Calculated properties

When Cd4Al3GaAs4O4 [P1] is calculated with hybrid DFT (HSE06), the E_form is -1.0 eV/atom.

When Ge3InGaTe6 [R3m, rhombohedral] is calculated with DFT (LDA), the E_form is -0.2 eV/atom.

We ran hybrid DFT (HSE06) on ordered Hf0.5Zr1.5ZnN [Cm, monoclinic] and found that its E_form is -1.0 eV/atom.

We ran PET-OMAD-S (machine-learned potential) on ordered ZrTiAs0.5Sb0.5 [I4mm, tetragonal] and found that its E_form is -0.9 eV/atom.

We ran MACE-MPA-0 (machine-learned potential) on Bi2O2Se [I4/mmm, tetragonal] and found that its E_form is -1.1 eV/atom. When Bi2O2Se (I4/mmm) is measured, the formation enthalpy is -437.7 kJ/mol (298 K, temperature dependence of measured decomposition pressure).

We ran DFT (LDA) on Zr4C3N [Cmmm, orthorhombic] and found that its E_form is -1.3 eV/atom.

We ran DFT (LDA) on NaLiS2 [P-6m2] (remark: doubtful: this method may have relaxed the cell to another structure than the given one) and found that its E_form is -1.1 eV/atom.

When Rb3NbSe3Te [R3m] is calculated with r2SCAN+D3(BJ), the E_form is -1.2 eV/atom.

We ran DFT (r2SCAN) on WO3 [P21/c, monoclinic] and found that its E_form is -2.3 eV/atom. In the lab, WO3 (monoclinic, P21/c) shows a formation enthalpy of -842.7 kJ/mol (298 K).

We ran DFT-PBEsol on ordered Cs0.5Rb0.5VN2 [F-43m, cubic] and found that its E_form is -0.8 eV/atom.

When SnPb3S3Se [R3m, rhombohedral] is calculated with DFT (r2SCAN), the E_form is -0.6 eV/atom.

We ran hybrid DFT (HSE06) on ordered InP0.25As0.25Sb0.5 [R3m, rhombohedral] and found that its E_form is -0.2 eV/atom.

We ran hybrid DFT (HSE06) on La3AgN3 [P4/mmm] (remark: doubtful: it includes the strain energy of another functional's geometry) and found that its E_form is -1.1 eV/atom.

When FeNiAs [P-62m, hexagonal] is calculated with hybrid DFT (HSE06) (remark: not the ground state), the E_form is -0.3 eV/atom.

We ran PET-MAD-S 1.6 (machine-learned potential) on Cu2HgGeSSe3 [Cm, monoclinic] and found that its E_form is -0.3 eV/atom.

When ordered PbGeSe0.5Te1.5 [R-3m, rhombohedral] is calculated with DFT (LDA), the E_form is -0.2 eV/atom.

We ran AM05 on Ti6GaAs2 [P-62m, hexagonal] and found that its E_form is -0.8 eV/atom.

When Hf2SnPtSe8 [P2/m] is calculated with vdW-DF-cx (remark: doubtful: it includes the strain energy of another functional's geometry), the E_form is -0.8 eV/atom.

We ran DFT (LDA) on PdAl2F6 [Fm-3m, cubic] and found that its E_form is -1.4 eV/atom.

We ran DFT (r2SCAN) on Bi2RuAlO6 [R-3, rhombohedral] and found that its E_form is -1.6 eV/atom.

When AgScS2 [P-4m2, tetragonal] is calculated with BEEF-vdW, the E_form is -1.2 eV/atom.

We ran SCAN on Pt2Rh3Au4 [Fmm2] (remark: doubtful: it includes the strain energy of another functional's geometry) and found that its E_form is 0.1 eV/atom.

We ran DFT-PBEsol on Ba3P2O2S6 [P-3m1, trigonal] and found that its E_form is -1.7 eV/atom.

When Al3PAsSb [Cm, monoclinic] is calculated with DFT-PBEsol, the E_form is -0.3 eV/atom.